formula & space group & theory & average volume per atom [A^3/atom] & measured \\
\hline
ThP2Se6 & P42/m & r2SCAN+rVV10 & 29 & - \\
Mg2Ni3P & R-3m & r2SCAN meta-GGA & 13 & - \\
LiHfSe2 & P-3m1 & r2SCAN+rVV10 & 19 & - \\
α-As2Te3 & C2/m & r2SCAN+rVV10 & 29 & volume 28.35 Å³/atom (300 K, diffraction) \\